Calculated properties

LDA+SOC predicts that PtTe2 (P-3m1) has a density of states within about 0.2 eV of the Fermi energy of 0.466 states/eV per atom and an average vF of 5.278 10⁵ m/s. SCAN gives tetragonal ZnCdO2 (P4/mmm, #123) (biaxially strained by +1.2% in the (100) plane) an atomic volume of 11.7 Å³/atom. PET-OMat-S+D3(BJ) (machine-learned potential) predicts that triclinic ReSSe (P-1, #2) (biaxially strained by -2% in the (001) plane) has a strain energy per atom of 13.76 meV/atom and a ⟨σ∥⟩ (tension positive) of -5.788 GPa. HSE06@PBE gives CuAu-ordered GaAlAs2 (P-4m2, #115) a calculated minimum direct energy gap of 1.822 eV. DFT (PBEsol) predicts that Co3Zn3As2 (Pmm2) (on the lattice of Pt3Zn3As2) has a nearest-neighbor distance averaged over all atoms of 2.472 Å and an average distance from the Co site to its 12 nearest neighbors of 2.793 Å. DFT-LDA predicts that orthorhombic Hf4ZrN5 (Immm, #71) has an atomic volume of 11.2 Å³/atom. DFT (PBEsol) gives 9R lithium (R-3m, #166) an atomic volume of 20.1 Å³/atom. Experiment gives it a volume of 21.06 Å³/atom (20 K, diffraction). DFT (PBEsol) predicts that tetragonal PbBe2Ge2 (P4/nmm, #129) (remark: doubtful: the k-mesh, or the interpolation on it, may be too coarse) has a density of states within about 0.2 eV of the Fermi energy of 0.225 states/eV per atom. PET-OMAD-S (machine-learned potential) gives monoclinic TiPtSi2 (Pm, #6) (under uniaxial strain of +2% in the [100] direction) an atomic volume of 15.2 Å³/atom. PBE+D3(BJ) predicts that monoclinic AlCl3 (aluminum chloride) (C2/m, #12) (ε_biax = +2.4% in the (001) plane, all other strains zero) has a wavenumber of the lowest-lying optical phonon at the Brillouin zone centre (negative if imaginary) of 106.7 cm^-1, an average ε∞ of 3.021 and a static refractive index n(0) averaged over directions of 1.738. Measurements on unstrained AlCl3 (C2/m) find a refractive index of 1.56 (at 589 nm). DFT (PBEsol) predicts that a sheet of H2FeO2 (-0.5% biaxial strain in its plane) has a net magnetic moment μ of 0.80 μ_B/atom. PBE+D3(BJ) predicts that trigonal ScInSiS (P3m1, #156) has an average vF of 2.623 10⁵ m/s, a Voigt–Reuss–Hill shear modulus of 22.54 GPa, a polycrystalline Young's modulus (Hill) of 59.31 GPa, an elastic constant C11 of 91.09 GPa, an elastic constant C12 of 56.34 GPa and an elastic constant C13 of 15.44 GPa. PBE+U predicts that Na3CdNi2F9 (P4/mmm) has a net magnetic moment μ of 0.00 μ_B/atom. DFT (PBEsol) predicts that tetragonal Re3Mn3In2C2 (P4mm, #99) (remark: not the ground state) has an atomic volume of 13.0 Å³/atom. GLLB-SC predicts that cubic CaFCl (F-43m, #216) has a calculated minimum direct energy gap of 11.06 eV. r2SCAN meta-GGA predicts that cubic LaZn (Pm-3m, #221) has an atomic volume of 26.5 Å³/atom. As measured, it has a volume of 26.37 Å³/atom (diffraction).